We ran MACE-MPA-0+D3(BJ) (machine-learned potential) on cubic ZrTi3Ni4Ge4 (space group #215) and found that its mean atomic volume is 15.1 Å³/atom.
We ran DFT-r2SCAN on tetragonal WTi3C4 (space group #139) and found that its mean atomic volume is 10.1 Å³/atom.
We ran DFT-HSE06 on monoclinic ZrSe2 (space group #12) and found that its mean atomic volume is 21.4 Å³/atom.
We ran DFT-r2SCAN on monoclinic Cd2Hg3S2Te3 (space group #8) and found that its mean atomic volume is 31.4 Å³/atom.
We ran PET-MAD-S 1.6 (machine-learned potential) on orthorhombic Ca4Nb4SnGe3 (space group #38) and found that its mean atomic volume is 22.8 Å³/atom.
When Ir2IBr5 (space group P1) is calculated with r2SCAN+rVV10, the mean atomic volume is 27.5 Å³/atom.
When hexagonal ScPd6Ge2 (space group #189) is calculated with HISS, the mean atomic volume is 15.3 Å³/atom.
We ran DFT-PBEsol on triclinic Ru6Co8CuAg (space group #1) and found that its mean atomic volume is 12.0 Å³/atom.
When monoclinic Zr2Nb2C3 (space group #12) is calculated with DFT-HSE06, the mean atomic volume is 13.6 Å³/atom.
We ran vdW-DF-C09 on orthorhombic Sr2CuO3 (space group #71) and found that its mean atomic volume is 14.3 Å³/atom. Measurements on it find a volume of 14.54 Å³/atom (diffraction).
We ran r2SCAN+rVV10 on trigonal Ni3Ga2Al (space group #164) and found that its mean atomic volume is 11.7 Å³/atom.
We ran MACE-MPA-0 (machine-learned potential) on orthorhombic Ti2Ru (space group #69) and found that its mean atomic volume is 15.2 Å³/atom.
We ran DFT-PBEsol on orthorhombic V2FeGa (space group #40) and found that its mean atomic volume is 12.2 Å³/atom.
When Pt5PdCu6 (space group P2/m) is calculated with r2SCAN+D3(BJ)-ATM, the mean atomic volume is 13.4 Å³/atom.
We ran DFT-r2SCAN on orthorhombic BaZnSn2 (space group #63) and found that its mean atomic volume is 29.1 Å³/atom.
When tetragonal Ti2NbRh3 (space group #123) is calculated with DFT-r2SCAN, the mean atomic volume is 15.0 Å³/atom.
When tetragonal Cs4KCuO2Te (space group #123) is calculated with DFT-PBEsol, the mean atomic volume is 34.9 Å³/atom.
When rhombohedral La5NS4 (space group #166) is calculated with SevenNet-0 (machine-learned potential), the mean atomic volume is 23.9 Å³/atom.
When monoclinic Co2Cu5 (space group #12) is calculated with DFT-PBEsol, the mean atomic volume is 11.0 Å³/atom.
When monoclinic CsUO3Br (space group #11) is calculated with DFT-r2SCAN, the mean atomic volume is 24.4 Å³/atom.
When hexagonal MgNi (space group #194) is calculated with MACE-MPA-0 (machine-learned potential), the mean atomic volume is 14.6 Å³/atom.
When orthorhombic VNi (space group #51) is calculated with DFT-PBEsol, the mean atomic volume is 11.5 Å³/atom.
When monoclinic La12Ag2AuZn6Al3 (space group #12) is calculated with PET-OMAD-S (machine-learned potential) (remark: doubtful: this method may have relaxed the cell to another structure than the given one), the mean atomic volume is 25.4 Å³/atom.
We ran DFT-r2SCAN on monoclinic Zr2HfPdSi4 (space group #6) and found that its mean atomic volume is 17.2 Å³/atom.
We ran r2SCAN+rVV10 on monoclinic Sn3Se3S (space group #11) and found that its mean atomic volume is 26.1 Å³/atom.
When tetragonal ZrTiAs (space group #139) is calculated with DFT-PBEsol, the mean atomic volume is 17.2 Å³/atom.
We ran DFT-PBEsol on CsRbNiCl5 (space group Imm2) and found that its mean atomic volume is 29.9 Å³/atom.
When MgGa (space group Cmcm) is calculated with PET-MAD-S 1.6 (machine-learned potential), the mean atomic volume is 19.7 Å³/atom. In the lab, MgGa (I41/a) shows a volume of 19.16 Å³/atom (diffraction).
When tetragonal Cr5MoGe2 (space group #115) is calculated with DFT-r2SCAN, the mean atomic volume is 12.3 Å³/atom.
We ran MACE-MPA-0 (machine-learned potential) on Hg2SeTe (space group I-42d) and found that its mean atomic volume is 34.0 Å³/atom.
When monoclinic La4PdSeO2 (space group #10) is calculated with MACE-MPA-0 (machine-learned potential), the mean atomic volume is 22.1 Å³/atom.
When Ba2Te2Se3S (space group Amm2) is calculated with DFT-r2SCAN, the mean atomic volume is 31.0 Å³/atom.